DFT results

Q: What does PBEsol give for Ru₃Co [Immm] (at the lattice parameters of Fe₃Co)?
A: The mean density of states in a window of roughly ±0.2 eV centred on EF is 1.407 states/eV per atom, the average band velocity magnitude at EF is 2.606 10⁵ m/s, the near-EF spin polarization is -36.61 % and the maximum site-projected spin moment is 0.721 μ_B.

Q: What does OFR2 give for Cs₂PdS₂ [Cmc2₁]?
A: The reciprocal of the direction-averaged inverse hole effective mass is 1.513 m_0.

Q: What does PBEsol give for Ru₂CoPt₄Ag [P4/mmm]?
A: The lowest optical phonon frequency at Γ (imaginary shown as negative) is 85.61 cm⁻¹.

Task: estimate the optB88-vdW+SOC result for full-Heusler MnCo₂Al.
Answer: total magnetic moment per atom 1.0 μB/atom
Experimentally, it has a saturation moment per atom of 1.01 μB (bulk).

Task: estimate the vdW-DF3-opt1 result for WIr₂Ga [P4/mmm] (remark: doubtful: it includes the strain energy of another functional's geometry).
Answer: heat of formation -0.4 eV atom⁻¹

Q: What does PBEsol give for orthorhombic CsPbBr₃ (biaxially strained by -0.5% in the (010) plane)?
A: The reciprocal of the direction-averaged inverse hole effective mass is 1.372 m_0, the total energy per atom referenced to zero strain is 0.162 meV/atom and the mean in-plane stress (negative in compression) is -0.116 GPa.
Measurements on unstrained CsPbBr3 (Pnma) find a hole mass of 0.24 m_e (single crystal, angle-resolved photoelectron spectroscopy).

Task: estimate the PET-OMat-S (machine-learned potential) result for CsSnBr₃ [P4/mbm].
Answer: V/N 41 Å³ per atom

Task: estimate the HSEsol result for LiCd₂GaS₄ [I-4].
Answer: calculated band gap Eg 2.9 eV

Q: What does r²SCAN give for CoFe₃Ni₄ [P4/mmm]?
A: The theoretical density is 8.682 g/cc, the mean nearest-neighbour distance is 2.484 Å, the lattice parameter a is 2.490 Å, the unit-cell parameter c is 14.23 Å and the average distance from the Fe site to its 12 nearest neighbors is 2.505 Å.

Q: What does SevenNet-0 (machine-learned potential) give for CeCoNiAs₂ [P4/nmm] (-3.6% strain along [110], no Poisson relaxation)?
A: The total energy per atom referenced to zero strain is 11.74 meV/atom and the uniaxial stress (tension positive) is -6.531 GPa.

Q: What does GFN1-xTB (tight binding) give for Rh₈Ni [I4/mmm]?
A: The K0 is 173 GPa.

Q: What does PBEsol+D3(BJ) give for In₂GaAlN₄ [P3m1]?
A: The calculated band gap Eg is 0.4 eV.

Q: What does PBEsol+SOC give for MoP [P-6m2] (-2% biaxial strain in the (11-20) plane)?
A: The mean density of states in a window of roughly ±0.2 eV centred on EF is 0.397 states/eV per atom, the average band velocity magnitude at EF is 6.118 10⁵ m/s, the total energy per atom referenced to zero strain is 17.44 meV/atom and the mean in-plane stress (negative in compression) is -9.887 GPa.

Task: estimate the r²SCAN result for In₃TiSn₂O₆ [C2/c] (remark: doubtful).
Answer: near-EF spin polarization 11.71 % and maximum site-projected spin moment 0.466 μ_B

Task: estimate the LAK result for Cd₅BeS₃Te₃ [Cm].
Answer: calculated direct gap Eg,dir 1.463 eV

Q: What does HSE06 give for Co3PdGe4 [C2/m]?
A: The V/N is 14 Å³ per atom.